Calculated properties

Formula & Symmetry & System & Theory & Result & measured \\
\hline
testibiopalladite (PdSbTe) & - & - & PBEsol & volume 23 Å³/atom & volume = 23.27 Å³/atom (diffraction) \\
Li$_2$Ni$_3$F$_8$ & C2/m & - & r²SCAN+U & calculated minimum direct band gap 4.96 eV & - \\
Ca$_3$SbN & Pm$\bar{3}$m & - & r2SCAN & volume 23 Å³/atom & volume = 22.87 Å³/atom (diffraction) \\
Ge$_4$SeS$_3$ & P$\bar{1}$ & - & r2SCAN & shear modulus of elasticity 18 GPa; Young's modulus (Y) 42 GPa & - \\
Heusler Pd$_2$HfGa & - & - & r²SCAN, harmonic & r2SCAN frequency of the lowest optical mode at Γ (negative values denote imaginary frequencies) 77 cm-1; r2SCAN wavenumber of the highest optical mode at Γ excluding the non-analytical term 149 cm-1; lowest cell-doubling phonon frequency (r2SCAN, negative if imaginary) 36 cm-1; largest imaginary phonon frequency (r2SCAN, given as negative, 0 if none) -16 cm-1; highest phonon frequency calculated with r2SCAN 172 cm-1 & - \\
InZr$_4$N$_3$ & P6$_3$/mmc & - & r2SCAN & formation energy -1.6 eV atom⁻¹ & - \\
ε-tricobalt nitride & - & (10$\bar{1}$1) surface plane & r2SCAN & surface energy γ 1.8 J/m^2 & - \\
SbClOF$_8$ & Pna2$_1$ & - & diffusion Monte Carlo on cohesion (with LDA's fixed nodes) & cohesive energy E$_{coh}$ from diffusion quantum Monte Carlo 2.79 eV atom⁻¹ & - \\